## MoAl<sub>5</sub> (P6<sub>3</sub>22)
PBEsol results
electronic density of states near the Fermi level (within about 0.4 eV): 0.206 states/eV per atom

## Pb2SnSe3 (I4/mmm), (100) surface, 8.6 Å film
r²SCAN+rVV10 results
remark: doubtful: it includes the strain energy of another functional's geometry
E<sub>surf</sub>: 0.37 J m⁻²

## ScVSi<sub>2</sub>S<sub>2</sub> (P4mm)
SevenNet-0 (machine-learned potential) results
remark: doubtful: it relaxed to a cell whose proportions differ from the given one's by over 8%
V/N: 16.4 Å³/atom

## MoNi, (001) film, about 11 Å thick ({001} on the underlying tetragonal axes)
PBEsol results
electronic density of states near the Fermi level (within about 0.2 eV): 1.594 states/eV per atom

## SnGeS4 (I-4)
PBEsol results
effective mass of electrons: 0.33 m₀

## Ba<sub>2</sub>CaPbO (P4/mmm)
PBEsol results
V/N: 29.2 Å³/atom

## delta-ZrH<sub>2</sub> (Fm-3m)
MACE-MPA-0 (machine-learned potential) results
V/N: 9.3 Å³/atom
experiment: ZrH2 (I4/mmm): volume = 9.25 Å³/atom (diffraction)

## tetragonal SrTiO<sub>3</sub> (I4/mcm), substitutional hafnium on the titanium site (Hf<sub>Ti</sub>), 1/8 substitution
PBEsol results
lattice parameter a: 5.532 Å
c-axis length: 7.872 Å
doped-site bond distance d<sub>avg</sub>, averaged over the 6 nearest neighbours: 2.038 Å
change in average atomic volume: 2.062 %

## SnSi<sub>5</sub> (P3m1), (11-20) facet, H-capped slab of thickness 7.9 Å
HSEsol results
ionization potential: 5.12 eV

## In<sub>3</sub>P<sub>2</sub>As (Cm), neutral indium vacancy (V<sub>In</sub>) (next to 2 As and 2 P), 30 atoms per supercell
HSE06 results
calculated widest band gap in the vicinity of the Fermi level: 0.290 eV
calculated HOMO-LUMO energy gap ΔE<sub>HL</sub>: 0.162 eV
maximum local spin moment: 0.245 μ_B

## PtGa (P213), (001) surface, 5.0 Å film
PBEsol results
remark: doubtful: it includes the strain energy of another functional's geometry
E<sub>surf</sub>: 1.29 J m⁻²

## Ni2Cu3 (R-3m), (10-11) surface, 4.4 Å film
MEAM (force field) results
E<sub>surf</sub>: 1.64 J m⁻²

## ordered Mg<sub>0.8</sub>Zn<sub>0.1</sub>Cd<sub>0.1</sub>O (R-3m)
SevenNet-l3i5 (machine-learned potential) results
elastic stiffness constant C<sub>44</sub>: 72.09 GPa
highest phonon frequency at q = 0 for the cell used in the calculation: 611.0 cm⁻¹

## hcp Sr (P63/mmc), (10-10) surface, 3.6 Å film
PBEsol results
E<sub>surf</sub>: 0.43 J m⁻²

## ordered Mg<sub>0.75</sub>Zn<sub>0.25</sub>S (R-3m), (11-20) facet, 9.1 Å thick film
PBEsol results
ionization potential: 5.10 eV

## ordered Ga<sub>0.5</sub>Al<sub>0.5</sub>Sb (P3m1), (11-20) facet, 11.0 Å thick film
PBE results
calculated band-gap energy: 0.95 eV

## corundum-type Ti<sub>2</sub>O<sub>3</sub> (R-3c), (0001) facet, 9.3 Å thick film
r2SCAN results
electronic density of states near the Fermi level (within about 0.2 eV): 1.032 states/eV per atom

## CoP (Pnma), (100) facet, 12.5 Å thick film
PBEsol results
E<sub>vac</sub> − E<sub>F</sub>: 5.18 eV

## GeSi<sub>2</sub>N<sub>4</sub> (P2<sub>1</sub>/m), neutral nitrogen vacancy (V<sub>N</sub>) (site 1 of 4), supercell size: 28 atoms, reference: pure elements
PET-OMat-S (machine-learned potential) results
ΔE<sub>f</sub>: 3.84 eV

## WN (P6<sub>3</sub>mc), (10-10) facet, 10.1 Å thick film
rev-vdW-DF2 results
E<sub>vac</sub> − E<sub>F</sub>: 5.16 eV
experiment: WN (phase not stated): work function = 5 eV (capacitor top electrode material)

## CoNi<sub>2</sub>Al<sub>3</sub> (P2<sub>1</sub>/m)
PBEsol results
calculated band-gap energy: 0.00 eV

## ordered AlP<sub>0.75</sub>Sb<sub>0.25</sub> (Cm), neutral phosphorus on the aluminum site (P<sub>Al</sub>) (site 4 of 4), 32 atoms per supercell
r2SCAN results
mean outward relaxation of the nearest neighbours around the defect: 0.065 Å
maximum displacement of a host atom from its unrelaxed position: 0.146 Å

## Zr<sub>2</sub>BC<sub>2</sub> (Fmmm)
PBEsol results
V/N: 11.8 Å³/atom

## CoCu (P-6m2), (11-20) surface, 4.9 Å film
PBE results
magnetization M: 0.88 μB/atom